{"formula": "half-Heusler HfCoSb", "xc": "HSE06+D3", "theoretical band-gap energy [eV]": 1.57}
{"formula": "lead tetraborate", "sg": "Pmn2_1", "xc": "MACE-MPA-0 (a learned potential that was trained on PBE), at its own relaxed structure and not DFT's", "volume per atom [A^3/atom]": 8.8, "experiment": "volume 8.58 Å³/atom (293 K, diffraction)"}
{"formula": "brownmillerite dicalcium ferrite", "xc": "revTPSS", "volume per atom [A^3/atom]": 12.4, "experiment": "volume 12.46 Å³/atom (300 K, diffraction)"}
{"formula": "rock salt yttrium nitride", "xc": "r2SCAN0", "lattice constant a [Å]": 4.882, "experiment": "a = 4.894 Å (diffraction)"}
{"formula": "cubic europium titanate", "xc": "PBE", "local spin moment on Eu [Bohr magnetons]": 6.63}
{"formula": "cubic strontium fluoride", "xc": "r2SCAN+D3", "lattice constant a [Å]": 5.772, "experiment": "a = 5.78 Å"}
{"formula": "scheelite-type lead molybdate", "xc": "r2SCAN", "shear modulus (isotropic average) [GPa]": 26.2, "effective isotropic Young modulus Y [GPa]": 70.5, "effective isotropic Poisson ratio": 0.344, "C11 [GPa]": 113, "C12 [GPa]": 70.9, "C13 [GPa]": 54.5, "experiment": "shear modulus 24 GPa, Young's modulus 66 GPa, Poisson's ratio 0.348 (298 K, Hill average from single-crystal elastic constants, ultrasonic pulse), C11 109.2 GPa (experiment of Coquin 1971), C12 68 GPa (ultrasound velocities), C13 50.7 GPa (single crystal, 293 K)"}
{"formula": "brannerite-type magnesium metavanadate", "xc": "optB88-vdW", "E_f [eV/atom]": -2.70, "experiment": "formation enthalpy -2200.5 kJ/mol (298 K)"}